DFT results

crystal & space group & case & functional & remark & result & expt. \\
\hline
MgGeN$_{2}$ & P3m1 & (0001) plane strained biaxially by +3% & RPBE & without LO-TO splitting & highest-frequency Γ mode without LO–TO splitting 738 cm^-1 & - \\
WSSe & - & freestanding sheet, +1% uniaxial strain along the shortest lattice vector & vdW-DF-C09 & - & E$_{vac}$ − E$_{VBM}$ 5.54 eV & - \\
Sr$_{2}$ScTaO$_{6}$ & Pmm2 & - & DFT-PBEsol & doubtful & electron effective mass 0.46 m0 & - \\
marcasite FeS$_{2}$ & Pnnm & - & GW (G0W0@PBEsol) & doubtful: the step to a band edge, which was taken from another method's bands, may not hold here & calculated energy gap 0.69 eV & - \\
Mg$_{2}$CuZnS$_{4}$ & P4mm & - & PET-OMAD-S (machine-learned potential) & - & ΔH$_{f}$ -0.87 eV/atom & - \\
ordered Mg$_{0.5}$Zn$_{0.5}$Se$_{0.25}$Te$_{0.75}$ & Fmm2 & - & DFT-PBE & - & V/N 30.8 Å³/atom & - \\
tetrataenite (FeNi) & - & - & PET-OMat-S (machine-learned potential) & - & V/N 11.2 Å³/atom & volume 11.49 Å³/atom (diffraction) \\
La2TiRuO6 & P4/mmm & - & PBE+U & - & density of states within about 0.2 eV of the Fermi energy 0.257 states/eV per atom & - \\
AlCoGeN & P$\bar{6}$m2 & at 1.5 GPa & rev-vdW-DF2 & - & V/N 12.9 Å³/atom & - \\
Ni$_{6}$GaSi$_{2}$ & P$\bar{6}$2m & - & PET-OMat-S (machine-learned potential) & - & ΔH$_{f}$ -0.44 eV/atom & - \\
TiGeO$_{4}$ & Cmmm & (001)-plane biaxial strain: +1.6%, cell clamped out of plane & GW (G0W0@PBE) & - & calculated min. direct gap 2.702 eV & - \\
Fe$_{2}$CoPdNi$_{4}$ & Pmmm & - & EAM (force field) & without LO-TO splitting & highest-frequency Γ mode without LO–TO splitting 295 cm^-1 & - \\